We ran PBEsol on a (001) film of WMo2Si6 (about 10 Å thick ({100} on the underlying tetragonal axes), with Ti for the outermost Mo) and found that its net magnetization is 0.05 μB/atom.

When the indium gallium phosphide In3GaP4 (P-43m) is calculated with PBE, the volume is 25.0 Å³/atom.

When a (001) slab of scandium germanide ScGe (Cmcm) (slab thickness = 11.2 Å) is calculated with PBEsol, the workfunction is 3.74 eV.

We ran r2SCAN on a Ta(Nb)^{×} center (next to 2 As and 4 P) in As1 Nb3 P3 Ta1 (Pmm2) (32 atoms per supercell) and found that its density of states within about 0.4 eV of the Fermi energy is 0.209 states/eV per atom.

We ran r2SCAN on Al2 Ga2 Ge1 O8 (C2/m) and found that its computed E_gap is 3.79 eV.

We ran HSE06@PBE on a (110) slab of B1 Ca3 N3 (P4/mmm) (slab thickness = 7.5 Å) and found that its computed lowest direct band-gap energy E_dir is 1.823 eV.

We ran LAK on a v(Ge)^{×} center in Ge1 N4 Si2 (Cc) (28 atoms per supercell) and found that its total spin magnetic moment of the cell is 4 μ_B and its maximum spin magnetic moment on a single atom is 0.564 μ_B.

When Al substituting for In in PtIn2 (Fm-3m) (1 in 16) is calculated with PET-OMAD-S (machine-learned potential), the ΔE_sub is -0.36 eV.

We ran PBE on CdMnTe2 (Pmn21) (remark: not the ground state) and found that its net magnetization is 1.25 μB/atom.

When Nb1 S3 Se1 W1 (P3m1) is calculated with PBE+D3(BJ) (remark: doubtful), the density of states within about 0.4 eV of the Fermi energy is 0.392 states/eV per atom.

When a (110)-oriented slab of indium arsenide InAs (~9 Å thick) is calculated with revTPSS, the IP is 4.93 eV.

When Mo2 S3 Se1 (C2/m) is calculated with LDA, the volume is 17.6 Å³/atom.

When a 2D sheet of aluminum antimonide AlSb (R-3m) (3-layer) is calculated with LDA, the density of states within about 0.2 eV of the Fermi energy is 0.435 states/eV per atom.

We ran r2SCAN on a Sb(Sn) center (site 1 of 2) in a sheet of tantalum tin selenide TaSn3Se8 (substitution level 1/6) and found that its density of states within about 0.4 eV of the Fermi energy is 0.163 states/eV per atom.

When a N(O) center in lithium oxide Li2O (R-3m) (25% N-doped, under +2% (111) epitaxial strain) is calculated with r2SCANh, the computed maximum bandgap in the neighbourhood of the Fermi energy is 4.126 eV, the computed E_gap (HOMO-LUMO) is 0.000 eV, the total spin magnetic moment of the cell is 1 μ_B and the maximum spin magnetic moment on a single atom is 0.574 μ_B. In experiments on undoped Li2O (Fm-3m), the band gap is 8.0 eV.

We ran PBE on a (100) slab of matlockite-type SrFBr (P4/nmm) (slab thickness = 4.2 Å) and found that its conduction band minimum below the vacuum level is 2.40 eV.

We ran PBE on a (110) film of NaTl (about 8 Å thick) and found that its density of states within about 0.2 eV of the Fermi energy is 0.669 states/eV per atom.

We ran PBE on a (100) slab of zirconium titanium oxide ZrTiO4 (C2/m) (slab thickness = 5.1 Å) and found that its conduction band minimum below the vacuum level is 3.64 eV.

When a (100) slab of PdPt intermetallic (P4/nmm) (slab thickness = 5.5 Å) is calculated with EAM (force field), the specific surface energy is 2.11 J/m².

We ran PBEsol on a (110) film of NaBi (about 12 Å thick ({100} on the underlying cubic axes), with Cd for the outermost Na) and found that its workfunction is 4.40 eV.

We ran r2SCAN+D3(BJ) on Al3 As2 P1 (P3m1) and found that its effective mass of electrons is 0.32 m_e.

We ran PET-MAD-S 1.6+D3(BJ) (machine-learned potential) on Au1 S1 Sc1 Se1 (P3m1) and found that its volume is 23.8 Å³/atom.

We ran MACE-MPA-0 (machine-learned potential) on Al4 As1 P1 Sb2 (R3m) and found that its GH is 28.41 GPa, its Young's modulus E in the Hill approximation is 74.51 GPa, its elastic constant C11 is 107.2 GPa, its elastic constant C12 is 44.65 GPa, its elastic constant C13 is 41.96 GPa and its elastic constant C33 is 120.9 GPa.

We ran PET-OMat-S (machine-learned potential) on the iron cobalt nickel silicide Fe2Co6NiSi3 (P-3m1) and found that its compression modulus is 203 GPa.

We ran r2SCAN on a (100) slab of Co2Al3 intermetallic (C2/m) (slab thickness = 7.4 Å) (remark: doubtful: the cells may differ in a second way, such as a distortion that only some of them made, so their differences needn't come from the stated change) and found that its density of states within about 0.2 eV of the Fermi energy is 0.529 states/eV per atom.

When a sheet of Sb2S3 (Pnma) (1 layer) is calculated with PBE+D3(BJ), the cleavage energy is 0.58 J/m².

When a P(Ge) center in C1 Ge1 Si4 (P3m1) (substitution level 1/4) is calculated with optB88-vdW (remark: doubtful: it includes the strain energy of another functional's geometry), the ΔE_sub is 1.04 eV.

We ran r2SCAN on a (010) slab of NbW3 intermetallic (Cmmm) (slab thickness = 9.0 Å) and found that its workfunction is 4.78 eV.

We ran PBE on the (11-20) surface of Zn5S3Se2 (R3m) (3.9 Å film) and found that its specific surface energy is 0.25 J/m².

When a (001) slab of scheelite-type PbMoO4 (slab thickness = 9.2 Å) is calculated with HSE06@PBE, the computed E_gap is 4.09 eV.

When Y2Sc3In3N8 (Cmm2) is calculated with PET-OMAD-S (machine-learned potential), the compression modulus is 177 GPa.

When the indium gallium nitride InGa2N3 (Cm) is calculated with PBEsol, the cell parameter a is 17.10 Å, the unit-cell parameter b is 3.283 Å and the c is 5.726 Å.